Compound & Symmetry & System & experiment & Theory & Calculated lowest direct bandgap [eV] \\
\hline
wurtzite indium phosphide & P6₃mc, No. 186 & -3% biaxial strain parallel to (101̄0) & InP (P63mc): band gap 1.42 eV (nanostructure, 300 K, photoluminescence) & TASK & 1.695 \\
Al5PAsSb3 & Imm2 & at 1 GPa & - & HSE06 & 1.536 \\
cubic cuprous oxide (Cu₂O) & Pn3̄m, No. 224 & +1% biaxial strain parallel to (110) & unstrained Cu2O (Pn-3m): band gap 2.17 eV & HSE06 & 2.027 \\
monoclinic BiSbTe₃ & P2₁/m, No. 11 & - & - & PBE0 & 1.564 \\